Simulation summary

Q: What does r2SCANh give for cubic Ac₄AsP₃ (Pm3̄m)?
A: The atomic volume is 31.9 Å^3/atom.

Task: estimate the r²SCAN result for monoclinic Bi₁₅CuTi₁₅MoO₅₆ (C2).
Answer: atomic volume 12.9 Å^3/atom

Q: What does PBEsol give for tetragonal barium zirconium nitride (BaZrN₂) (P4/nmm)?
A: The atomic volume is 17.8 Å^3/atom.

Q: What does HSE06 give for LaAcO2Te (Cmcm)?
A: The atomic volume is 23.4 Å^3/atom.

Task: estimate the r2SCAN+rVV10 result for tetragonal cesium lithium selenide (CsLiSe) (P4/nmm).
Answer: atomic volume 28.3 Å^3/atom

Q: What does r2SCANh give for LuMgAlSe4 (Imma)?
A: The atomic volume is 24.1 Å^3/atom.

Task: estimate the r2SCAN+rVV10 result for monoclinic cesium platinum telluride (Cs₂PtTe₃) (P2₁/m).
Answer: atomic volume 40.1 Å^3/atom

Task: estimate the r2SCAN+U result for orthorhombic calcium copper oxide (Ca₇Cu₁₇O₂₄) (Pmm2).
Answer: atomic volume 11.7 Å^3/atom

Q: What does r²SCAN give for orthorhombic sodium protactinium oxide (NaPaO₃) (Pnma)?
A: The atomic volume is 14.5 Å^3/atom.

Task: estimate the r2SCAN+rVV10 result for cubic Rb₃HTe (Pm3̄m).
Answer: atomic volume 34.1 Å^3/atom

Task: estimate the r²SCAN result for SrAl2C2 (Amm2).
Answer: atomic volume 15.1 Å^3/atom

Task: estimate the r²SCAN result for ScCu2Al (Fm-3m).
Answer: atomic volume 14.6 Å^3/atom

Task: estimate the r²SCAN result for rhombohedral cobalt telluride (CoTe) (R3m).
Answer: atomic volume 19.2 Å^3/atom

Q: What does r2SCAN+rVV10 give for CdI2-type PdTe₂ (NM calculation)?
A: The atomic volume is 24.5 Å^3/atom.
Experimentally, PdTe2 (P-3m1) has a volume of 23.90 Å³/atom (113 K, diffraction).

Q: What does HSE06 give for In2Si2O7 (P21/c)?
A: The atomic volume is 11.9 Å^3/atom.
In experiments on In2Si2O7 (C2/m), the volume is 11.89 Å³/atom (300 K, diffraction).

Q: What does r²SCAN give for monoclinic copper niobium oxide (Cu₂Nb₈O₂₁) (C2/m)?
A: The atomic volume is 11.0 Å^3/atom.
Experimentally, it has a volume of 10.94 Å³/atom (223 K, diffraction).